Calculated properties

HfRuFeAl (F-43m) / PET-OMat-S (machine-learned potential) / polycrystalline shear modulus in the Voigt-Reuss-Hill approximation 78.29 GPa / modulus of elasticity (Hill average) 203.8 GPa / elastic stiffness constant C11 270.9 GPa / elastic stiffness constant C12 121.7 GPa / elastic stiffness constant C44 80.85 GPa / Poisson's ratio (Voigt–Reuss–Hill average) 0.302
ordered NaMg0.5Zn0.5As (P-4m2) / LMBJ / hole eff. mass (directional harmonic avg.) 0.397 m₀
CaPd2Sn (P4/mmm) / r2SCAN+SOC / DOS within ~0.2 eV of EF 0.339 states/eV per atom / average Fermi velocity 7.079 10⁵ m/s
W3Nb (Pmm2) / PBEsol / polycrystalline shear modulus in the Voigt-Reuss-Hill approximation 97.06 GPa / modulus of elasticity (Hill average) 260.8 GPa / Poisson's ratio (Voigt–Reuss–Hill average) 0.344 / longitudinal wave velocity of the polycrystalline aggregate 4.994 km/s / polycrystalline transverse sound velocity 2.438 km/s / θD^el 321.0 K
Mg3SSeTe (Cm) / r2SCAN / volume per atom 27.2 Å3/atom
SrMgAuSi2 (I-4m2) / HSE06 / lowest ω_opt(Γ) (< 0 if imaginary) 83.54 cm^-1
TiO2 (Pna21), uniaxial strain ε = -1% along [010] / r2SCAN / calculated smallest direct gap 3.778 eV; vs lab value: unstrained TiO2 (anatase, I41/amd): smallest direct gap 3.5 eV
YAu2Ga2 (I4/mmm) / r2SCAN / E_form -0.65 eV/atom
Cs3La3Te5S (Cm) / r2SCAN / crystallographic density Dx 4.869 g/cm3 / average distance from each atom to its closest neighbor 3.267 Å / lattice constant a 8.106 Å / lattice constant b 14.02 Å / cell length c 9.317 Å / angle between the a and c axes of the conventional cell 106.9 °
SrCuBiTe3 (P21/m) / r2SCAN / lowest ω_opt(Γ) (< 0 if imaginary) 31.53 cm^-1
beta-Sn (I41/amd), (110)-plane biaxial strain: +1% / r2SCAN / (110) out-of-plane strain -0.614 %
MnPd2Ga (Fm-3m) / OFR2 / net magnetization 1.04 Bohr magnetons per atom
Y2LaNi (P4mm) / HSE06 / calculated E_gap 0.00 eV
Ti5NbCN5 (P3m1) / PBEsol / lowest ω_opt(Γ) (< 0 if imaginary) 117.3 cm^-1
HfTiZrSn (P4mm) / r2SCAN / E_form -0.21 eV/atom
BaMgB2O5 (C2) / AFQMC / atomization energy per atom 6.196 eV/atom
AlGa3N3P (Cm) / PET-MAD-S 1.6 (machine-learned potential) / E_form -0.60 eV/atom
La4Hf (R-3m), 2 GPa / PET-MAD-S 1.6 (machine-learned potential) / volume per atom 30.4 Å3/atom
AgF2H (P63/mmc) / HSE06 / calculated smallest direct gap 3.596 eV
Nb2V2CN3 (Pm) / HISS / calculated E_gap 0.00 eV
HfTiAu (P4/nmm) / optB88-vdW / DOS within ~0.2 eV of EF 0.448 states/eV per atom
CaSnO3 (Cmcm), +1% uniaxial strain along [100] / r2SCAN / lattice constant a 3.155 Å / lattice constant b 10.32 Å / cell length c 7.529 Å / crystallographic density Dx 5.600 g/cm3 / average distance from each atom to its closest neighbor 2.127 Å / minimum distance from Sn to its nearest neighbors 2.048 Å; vs lab value: unstrained CaSnO3 (perovskite type, Pnma): density 5.572 g/cm³ (X-ray cell volume)
tetragonal MgH2 / r2SCAN / bulk elastic modulus 54 GPa; vs lab value: bulk modulus 43 GPa (give or take 2, at room temperature)
tetragonal AgInS2 / PET-OMAD-S (machine-learned potential) / Γ-point frequency of the computational cell's topmost phonon branch 311.5 cm^-1
HfVSe4 (P2/m) / SevenNet-0 (machine-learned potential) (remark: doubtful: it includes the strain energy of another functional's geometry) / E_form -0.98 eV/atom
K2SnHfTe4 (P2/m) / SevenNet-l3i5 (machine-learned potential) / θD^el 149.3 K
Na2LaBiSe3S (Pm) / HSE06 / calculated E_gap 2.17 eV
MgPtRhIn (F-43m) / WC / DOS within ~0.2 eV of EF 0.543 states/eV per atom / average Fermi velocity 4.690 10⁵ m/s
MgHg3SSe2Te (Cm), +2.4% biaxial strain in the (100) plane / HSE06 / calculated E_gap 0.65 eV
LaPtGe2Sn (I4mm) / SevenNet-l3i5 (machine-learned potential) / bulk elastic modulus 87 GPa
ordered Ba0.5Ca0.5WO4 (I-4m2), with the lattice vectors of BaSrW2O8 / HSE06 (remark: without LO-TO splitting) / highest Γ-point phonon frequency 984 cm^-1
ordered Cd0.2Zn0.8S (R3m) / LDA / calculated E_gap 1.45 eV; vs lab value: Cd0.2Zn0.8S (alloy, F-43m): band gap 3.25 eV (film, 190 nm, optical absorption)